DFT results

formula, symmetry, system, method, remark, result, lab value
Cu2NiS6W, "P1, no. 1", -, r2SCAN+rVV10, -, density 4.50 g/cm³; energy above competing phases 106 meV/atom; cohesive energy 4.43 eV/atom, -
NiAs-type AsCo, -, -, r2SCAN+rVV10, the magnetic order is undecided, net moment 0.00 μB/atom, -
O6Rh2SnZn, "Cm, no. 8", spin-restricted, r2SCAN+rVV10, -, energy of formation -1.35 eV/atom, -
Sb3Sc2Si5, "Cm, no. 8", -, r2SCAN+rVV10, -, energy of formation -0.01 eV/atom, -
Nb3S4, "C2/m, no. 12", -, r2SCAN+rVV10, -, bulk modulus 115 GPa, -
Cr3SiTe3, "R-3m, no. 166", -, r2SCAN, -, density 6.16 g/cm³; energy above competing phases 542 meV/atom; cohesive energy 3.00 eV/atom; states at Fermi level 0.49 per eV per atom, -
AsBaNSn2, "P-1, no. 2", -, r2SCAN, -, density 4.58 g/cm³; energy above competing phases 61 meV/atom; cohesive energy 3.75 eV/atom; states at Fermi level 0.08 per eV per atom, -
HTB-FeF3, Cmcm, -, r2SCAN+U, -, bulk modulus 29 GPa, FeF3 (R-3c): bulk modulus = 14 GPa (time-of-flight neutron powder diffraction to 8.28 GPa)
PtVSbS6, P-1, -, r2SCAN+rVV10, -, net moment 0.00 μB/atom, -
La2O4Si, "P-1, no. 2", -, r2SCAN, -, energy of formation -3.33 eV/atom, -
Ni3Pd5Se, "Amm2, no. 38", "double counting: fixed, bands: r2scan, kelvin: 600", r2SCAN+DMFT at 600 K with a fixed double counting, -, "magnetic ions' share of the states at the poorer edge of the gap by DMFT, taken as 0 if there is no gap or a wide band sets it 0.00 %", -
BaGaN2Ti5, "Cmcm, no. 63", -, r2SCAN, the magnetic order is undecided, net moment 0.01 μB/atom, -
B4C, "R-3m, no. 166", -, SCAN, -, net moment 0.00 μB/atom, -
Fe3MoSc2, "R-3m, no. 166", "double counting: fixed, bands: r2scan, kelvin: 600", r2SCAN+DMFT at 600 K with a fixed double counting, -, "magnetic ions' share of the states at the poorer edge of the gap by DMFT, taken as 0 if there is no gap or a wide band sets it 0.00 %", -
O2SeZn3, "P21, no. 4", -, r2SCAN+rVV10, -, energy of formation -1.33 eV/atom, -
Be4P2S, R-3m, (10-14) surface, r2SCAN+rVV10, perhaps lowered by a distortion, surface energy 0.36 J/m2, -
Fe4RuTi5, "P4/m, no. 83", -, r2SCAN, -, net moment 0.00 μB/atom, -
Be5O24Si6Zn7, "P1, no. 1", -, HSE06, -, calculated least direct gap 5.80 eV; density 3.87 g/cm³; energy above competing phases 17 meV/atom, -
AlCa3Sb4Sc, "C2, no. 5", -, r2SCAN, -, density 4.02 g/cm³; energy above competing phases 81 meV/atom; cohesive energy 3.64 eV/atom, -
nitronium nitrate (N2O5), "P63/mmc, no. 194", -, r2SCAN+rVV10, -, density 2.27 g/cm³; cohesive energy 3.58 eV/atom, "density = 2 g/cm³ (hexagonal, 291 K)"
CoNi5, F-43m, -, r2SCAN, -, volume 11.1 Å³/atom, -
Li3MgNiP4Zn3, "P-43m, no. 215", "double counting: fixed, kelvin: 600", PBEsol+DMFT at 600 K with a fixed double counting, -, "magnetic ions' share of the states at the poorer edge of the gap by DMFT, taken as 0 if there is no gap or a wide band sets it 47 %", -
Cu3Ge2LiNi2S8, "P2, no. 3", -, r2SCAN, -, density 4.08 g/cm³; cohesive energy 3.90 eV/atom, -
IrAlSi, Pnma, (011) surface, r2SCAN, -, surface energy 1.21 J/m2, -